Simulation summary

Crystal	Space group	System	Functional	Result	measured
Sc2CoIn	P4/mmm	-0.5% biaxial strain in the (100) plane	HISS	lowest zone-centre optic mode frequency (negative when imaginary) 127.7 cm^-1	-
NiAs-type AlAs	P63/mmc	-	PET-OMAD-S (machine-learned potential)	V/N 18.0 Å3/atom	AlAs (F-43m): volume = 22.67 Å³/atom (diffraction)
V2CrS6	P-31m	-	r2SCAN+rVV10	calculated band-gap energy 0.00 eV	-
Ti3MoIr2	Cmmm	-	DFT-PBEsol	V/N 14.7 Å3/atom	-
NbW5V2	I4/mmm	-	DFT (LDA)	V/N 14.9 Å3/atom	-
wurtzite cadmium telluride	P6_3mc	4 GPa	DFT (LDA)	lowest zone-centre optic mode frequency (negative when imaginary) 15.66 cm^-1	-
SrCaNi2Zn	Imm2	-	DFT-HSE06	ΔHf -0.12 eV/atom	-
Nb3Ru4Cu	I4/mmm	-2.4% biaxial strain in the (001) plane	DFT-r2SCAN	V/N 14.7 Å3/atom	-